First-principles data

Within r2SCAN, Al₂Ga₂P₂BiSb (space group Pmm2, No. 25) is found to have a formation energy of -0.28 eV per atom.

Within r2SCAN, Co₄Ni (space group Immm, No. 71) is found to have a lattice constant a of 2.469 Å, a lattice constant b of 3.505 Å, a lattice constant c of 12.39 Å, a density of 9.122 g/cm³ and a mean distance to the nearest neighbour of 2.468 Å.

CaZr₂TeO₈ (space group Cmmm, No. 65) (+3% biaxial strain in the (001) plane) was studied in SevenNet-l3i5+D3(BJ) (machine-learned potential), where its energy relative to the unstrained cell equals 20.37 meV/atom and its mean in-plane stress, positive in tension equals 8.062 GPa.

Within r2SCAN+D3(BJ), Hf₂TiSe₃S₃ (space group P1, No. 1) is found to have a lowest optical phonon at the zone centre (negative if imaginary) of 57.96 cm⁻¹.

Within SCAN+rVV10, CoIr₃Sb₄Te₄ (space group R3, No. 146) (+2.4% biaxial strain in the (0001) plane, other dimensions held) is found to have an energy relative to the unstrained cell of 22.46 meV/atom and a mean in-plane stress, positive in tension of 6.684 GPa.

Within r2SCAN, Fe₃Al (space group Fm-3m, No. 225) (remark: without LO-TO splitting) is found to have a highest zone-center phonon frequency of 354 cm⁻¹.

Ti₂SiN (space group P6₃/mmc, No. 194) was studied in PET-MAD-S 1.6 (machine-learned potential) (remark: without LO-TO splitting), where its highest zone-center phonon frequency equals 560 cm⁻¹.

Within r2SCAN+rVV10, MnGa (space group Cmcm, No. 63) is found to have a net magnetic moment of 1.66 μB per atom.

Within PET-MAD-S 1.6 (machine-learned potential), Cu₄Zn₂Sn₂Se₇S (space group P1, No. 1) (at 4.5 GPa) is found to have a volume of 21.4 Å³ per atom.

W₂IrCu (space group Fmmm, No. 69) was studied in optB88-vdW, where its volume equals 14.7 Å³ per atom.

Pb₂HfOS₃ (space group Immm, No. 71) was studied in AM05, where its volume equals 21.6 Å³ per atom.

KGaSi (space group P-6m2, No. 187) was studied in AK13 (remark: doubtful), where its mean electron effective mass equals 0.39 electron masses.

Cd₂MnI₆ (space group P-31m, No. 162) was studied in HSE06, where its largest spin moment on one atom equals 4.544 μB.

Within rSCAN, Ge₅Si (space group I-4m2, No. 119) (+1.6% biaxial strain in the (001) plane, other dimensions held) is found to have an energy relative to the unstrained cell of 6.363 meV/atom and a mean in-plane stress, positive in tension of 2.699 GPa.

Within HSE06, K2CdSnBi2 (space group P3m1) is found to have a calculated band gap of 0.00 eV.

InB₃P₂Sb₂ (space group Cmm2, No. 35) was studied in LDA, where its formation energy equals 0.33 eV per atom.

Ag2Cu3Ge (space group R-3m) was studied in LDA, where its density of states within about 0.2 eV of the Fermi level equals 0.304 states/eV per atom.

Within r2SCAN, TiAlC₂ (space group P4/mmm, No. 123) is found to have a lowest optical phonon at the zone centre (negative if imaginary) of 241.6 cm⁻¹.

V₂CuSi (space group P4/mmm, No. 123) was studied in PET-OMat-S (machine-learned potential), where its elastic constant C11 equals 175.8 GPa, its elastic constant C12 equals 196.2 GPa, its elastic constant C13 equals 139.7 GPa, its elastic constant C33 equals 264.2 GPa and its elastic constant C44 equals 119.2 GPa.

Within HSE06, In3AlP2 (space group Ibam) (on the lattice of Na3AlP2) is found to have a density of states within about 0.4 eV of the Fermi level of 0.322 states/eV per atom.

CsVOBrCl₃ (space group P1, No. 1) was studied in r2SCAN, where its lattice constant a equals 5.423 Å, its lattice constant b equals 6.295 Å, its lattice constant c equals 7.042 Å, its density equals 3.148 g/cm³ and its mean distance to the nearest neighbour equals 2.271 Å.

Measurements on unstrained CuSiO3 (R-3) find a volume of 15.50 Å³/atom (diffraction). CuSiO₃ (space group Pmma, No. 51) (-1% biaxial strain in the (001) plane) was studied in SevenNet-0+D3(BJ) (machine-learned potential) (remark: not the ground state), where its volume equals 11.3 Å³ per atom.

Within r2SCAN, L10 CrPt (space group P4/mmm) is found to have a volume of 14.3 Å³ per atom.

Measurements on Ga2AlN3 (alloy, P63mc) find a band gap of 4.09 eV (film, photoluminescence peak). Within HISS, Ga₂AlN₃ (space group Cmc2₁, No. 36) is found to have a calculated band gap of 4.92 eV.

Within AM05, CaCdOTe (space group P6₃mc, No. 186) (remark: doubtful) is found to have a mean electronic relative permittivity of 7.230 and a long-wavelength refractive index (mean over directions) of 2.689.

Within r2SCAN, Ta₂NbWRu₂ (space group Cmmm, No. 65) (+1.5% uniaxial strain along [001]) is found to have a density of states within about 0.2 eV of the Fermi level of 0.625 states/eV per atom, an energy relative to the unstrained cell of 2.808 meV/atom and a uniaxial stress, positive in tension of 3.636 GPa.

PbBe₇S₅Se₃ (space group P3m1, No. 156) was studied in r2SCAN, where its formation energy equals -0.95 eV per atom.

Within SG4, NiSn (space group P6₃/mmc, No. 194) (remark: without LO-TO splitting) is found to have a highest zone-center phonon frequency of 264 cm⁻¹.

L21 NbRu₂Al was studied in PBEsol (remark: doubtful), where its resistivity at 300 K equals 27.8 μΩ cm.

Within r2SCAN, CsAuF₆ (space group R-3, No. 148) (-1% biaxial strain in the (10-10) plane) is found to have a lowest optical phonon at the zone centre (negative if imaginary) of 64.02 cm⁻¹, a mean electronic relative permittivity of 2.461 and a long-wavelength refractive index (mean over directions) of 1.569.

In the lab, TaPt2 (Cmcm) shows a volume of 15.90 Å³/atom (diffraction). TaPt₂ (space group Cmcm, No. 63) was studied in PET-MAD-S 1.6 (machine-learned potential), where its volume equals 16.1 Å³ per atom.

Within PBEsol, Hf2ZnN (space group R-3m) (+2.4% biaxial strain in the (0001) plane) is found to have a density of states within about 0.2 eV of the Fermi level of 0.398 states/eV per atom, a mean Fermi velocity of 4.446 10⁵ m/s, an energy relative to the unstrained cell of 15.13 meV/atom and a mean in-plane stress, positive in tension of 6.712 GPa.